With r2SCAN+D3(BJ), we obtain for Sn4S4Se3Te (space group P3m1) a heat of formation of -0.44 eV/atom.
Calculations on Ni2IrCoV2Si6 (space group Pm) (1/1 superlattice) with rMS-RPBEl (remark: doubtful: it includes the strain energy of another functional's geometry) yield a heat of formation of -0.41 eV/atom.
Calculations on LiCu3 (space group Pm-3m) with RPA@PBEsol (remark: doubtful: it includes the strain energy of another functional's geometry) yield a heat of formation of -0.02 eV/atom.
Calculations on Hf2CTe (space group R3m) with RPA@r2SCAN yield a heat of formation of -0.91 eV/atom.
Calculations on NiAs-type CuSn with DFT (PBEsol) yield a heat of formation of -0.07 eV/atom.
With optPBE-vdW, we obtain for TiNi2Al2 (space group R3m) (remark: doubtful: it includes the strain energy of another functional's geometry) a heat of formation of -0.29 eV/atom.
With r2SCAN+rVV10, we obtain for TaPd2Ni (space group I4/mmm) a heat of formation of -0.40 eV/atom.
Calculations on TaNbPd (space group P4/mbm) (1 + 1 superlattice) with SevenNet-l3i5 (machine-learned potential) yield a heat of formation of -0.09 eV/atom.
With HSE06 hybrid DFT, we obtain for AlIrFeTi (space group F-43m) a heat of formation of -0.80 eV/atom.
With DFT-LDA, we obtain for In2Rh (space group Fm-3m) (remark: doubtful: it includes the strain energy of another functional's geometry) a heat of formation of -0.31 eV/atom.
With MACE-MPA-0 (machine-learned potential), we obtain for Ni3Nb2 (space group P4/nmm) a heat of formation of -0.20 eV/atom.
With MS1, we obtain for Ir2Si (space group Pnma) (remark: doubtful: it includes the strain energy of another functional's geometry) a heat of formation of -0.38 eV/atom.
With r2SCAN+rVV10, we obtain for WB2 (space group R-3m) (remark: doubtful: it includes the strain energy of another functional's geometry) a heat of formation of -0.34 eV/atom.
Calculations on In2AuCuPd6 (space group C2) (1/1 superlattice) with DFT (PBEsol) yield a heat of formation of -0.35 eV/atom.
Calculations on MnCo3Al2Ga2 (space group P4/mmm) (4 + 4 superlattice) with PET-OMat-S (machine-learned potential) yield a heat of formation of -0.38 eV/atom.
With r2SCAN meta-GGA, we obtain for Al3SbTe2 (space group I4/mmm) a heat of formation of -0.16 eV/atom.
Calculations on B2 YMg (space group Pm-3m) with HSE06 hybrid DFT yield a heat of formation of -0.15 eV/atom. In the lab, it shows a formation enthalpy of -25.2 kJ/mol (powder).
Calculations on PbMgSnSe3 (space group P3m1) with DFT (PBEsol) yield a heat of formation of -0.71 eV/atom.
Calculations on CdCrHf2 (space group P4/mmm) with HSE06 hybrid DFT yield a heat of formation of 0.23 eV/atom.
Calculations on AuMg2Sr (space group Cmcm) with PET-MAD-S 1.6 (machine-learned potential) yield a heat of formation of -0.51 eV/atom.
With r2SCAN meta-GGA, we obtain for V5Nb5Ta2 (space group P2/m) (1/1 superlattice) a heat of formation of 0.08 eV/atom.
Calculations on TiCu4GeSe6 (space group Cm) with r2SCAN meta-GGA yield a heat of formation of -0.49 eV/atom.
Calculations on AlGa3Ba (space group I4mm) with r2SCAN meta-GGA yield a heat of formation of -0.45 eV/atom.
Calculations on AlTaNb (space group P63/mmc) with vdW-DF-cx (remark: doubtful: it includes the strain energy of another functional's geometry) yield a heat of formation of -0.15 eV/atom.
Calculations on Ru2BC (space group P-6m2) (2 + 2 superlattice) with MACE-MPA-0 (machine-learned potential) yield a heat of formation of 0.12 eV/atom.
With PET-OMAD-S (machine-learned potential), we obtain for Cu2GeS3 (space group Imm2) a heat of formation of -0.37 eV/atom. When Cu2GeS3 (Cc) is measured, the formation enthalpy is -214 kJ/mol (by electromotive force measurements).
With TPSS, we obtain for Ti3Sn (space group Pm-3m) (remark: doubtful: it includes the strain energy of another functional's geometry) a heat of formation of -0.32 eV/atom.
Calculations on Ag2Y2SiGe (space group P-6m2) (1/1 superlattice) with DFT (PBEsol) yield a heat of formation of -0.63 eV/atom.
Calculations on Ga4P2AsSb (space group I-4) with HSE06 hybrid DFT yield a heat of formation of -0.41 eV/atom.
Calculations on GaInAg2O4 (space group P2/m) (1/1 superlattice) with r2SCAN+D4 (remark: doubtful: it includes the strain energy of another functional's geometry) yield a heat of formation of -1.36 eV/atom.
Calculations on CuNiLaSi2 (space group P4/nmm) with OFR2 (remark: doubtful: it includes the strain energy of another functional's geometry) yield a heat of formation of -0.71 eV/atom.
With DFT (PBEsol), we obtain for Ru3Co3Mo4Nb2 (space group Pmm2) (2/2 superlattice) a heat of formation of 0.13 eV/atom.